Relaxed structures from a DFT study of Ge on Ca's site in CaF2 (Fm-3m)

They can include metastable forms and reference structures, such as a clean host or a free molecule. Learned potentials proposed many of the starting structures, and made any amorphous part.

A periodic cell (Ca19F40Ge, charge -1, atomic moments summing to 0.5 μB), relaxed in r2SCAN with forces of up to 0.13 eV/Å left:
60
Lattice="-2.7192 5.4383 8.1575 8.1575 5.4383 2.7192 -8.1575 5.4383 -2.7192" pbc="T T T"
F -6.765 6.767 -1.368
Ca -2.75 2.713 -0.008
Ca -5.434 5.431 0.011
Ca -0.011 5.438 0.001
Ca -2.758 8.156 0
F -1.396 6.713 1.307
F -4.101 6.805 1.343
F -1.376 4.021 1.358
F 1.336 4.035 1.368
F -4.094 4.077 1.363
F 4.054 4.087 1.365
F 1.293 6.734 1.353
F -6.81 6.795 1.357
F 3.964 6.78 1.38
F -4.2 9.537 1.352
F -1.654 9.274 1.6
F 1.617 9.285 1.598
Ca -0.019 2.674 2.694
Ca -2.728 5.429 2.7
Ca 2.661 5.433 2.717
Ge 8.124 5.434 2.707
Ca -5.46 8.156 2.716
Ca -0.022 8.163 2.724
Ca -2.753 10.866 2.738
F -4.088 6.774 3.996
F -1.384 6.777 3.997
F -1.378 4.074 4.069
F 1.3 4.056 4.064
F 6.737 6.743 4.055
F 1.35 6.805 4.083
F 4.046 6.8 4.09
F -6.794 9.521 4.069
F -4.092 9.505 4.075
F -9.48 9.556 4.087
F -1.367 12.249 4.081
F -4.044 12.254 4.093
F -1.361 9.543 4.16
F 1.341 9.537 4.161
Ca 0.01 5.448 5.417
Ca -2.717 8.151 5.436
Ca 2.71 8.159 5.446
Ca -5.409 10.882 5.439
Ca -0.017 10.889 5.459
Ca -2.72 13.64 5.459
F -4.364 7.041 6.555
F -1.09 7.032 6.561
F 1.455 6.784 6.81
F -6.712 9.532 6.779
F 1.355 9.518 6.816
F 4.065 9.515 6.809
F -4.039 9.591 6.803
F -1.351 9.595 6.848
F -6.796 12.224 6.791
F 1.347 12.24 6.8
F -4.08 12.292 6.786
F -1.372 12.285 6.799
Ca 2.689 10.89 8.15
Ca 0.012 8.159 8.157
Ca 0.004 13.6 8.166
F 4.027 9.568 9.542

A periodic cell (Ca19F40Ge, charge -1, atomic moments summing to 0.5 μB), relaxed in r2SCAN:
60
Lattice="-2.7192 5.4383 8.1575 8.1575 5.4383 2.7192 -8.1575 5.4383 -2.7192" pbc="T T T"
F -4.083 6.793 -1.361
F -6.767 6.784 -1.321
Ge -0.01 0.044 0.019
Ca -2.739 2.712 -0.019
Ca -5.44 5.424 0.012
Ca -0.014 5.437 0
Ca -2.744 8.156 0.005
F -4.094 4.072 1.346
F -1.389 6.692 1.294
F -4.103 6.8 1.348
F -4.22 9.541 1.343
F -1.38 4.024 1.36
F 1.334 4.051 1.377
F 4.045 4.09 1.361
F -6.809 6.796 1.375
F 1.307 6.762 1.355
F 3.99 6.794 1.373
F 1.519 9.395 1.499
F -1.704 9.212 1.665
Ca -0.021 2.696 2.714
Ca -2.731 5.432 2.693
Ca 2.67 5.437 2.712
Ca -5.455 8.16 2.715
Ca -0.032 8.164 2.717
Ca -2.744 10.857 2.735
F -4.093 6.79 4.03
F -1.392 6.772 3.967
F -1.385 4.074 4.077
F 1.297 4.067 4.072
F 1.35 6.803 4.079
F 4.058 6.8 4.084
F 6.749 6.779 4.071
F -9.484 9.547 4.078
F -6.795 9.513 4.073
F -4.091 9.513 4.077
F 1.346 9.526 4.133
F -4.038 12.249 4.087
F -1.36 12.242 4.078
F -1.356 9.542 4.188
Ca 0.003 5.454 5.423
Ca -2.713 8.148 5.441
Ca 2.712 8.152 5.444
Ca -5.414 10.878 5.445
Ca -0.017 10.884 5.463
Ca -2.728 13.631 5.457
F -1.026 7.109 6.48
F -4.265 6.908 6.668
F 1.48 6.773 6.818
F -6.739 9.527 6.783
F -4.053 9.544 6.801
F 1.358 9.512 6.811
F 4.064 9.521 6.775
F 1.346 12.24 6.808
F -4.082 12.252 6.782
F -1.369 12.293 6.796
F -1.357 9.625 6.863
Ca 0.001 8.163 8.149
Ca 2.696 10.885 8.149
Ca -0.015 13.61 8.169
F 4.002 9.51 9.469
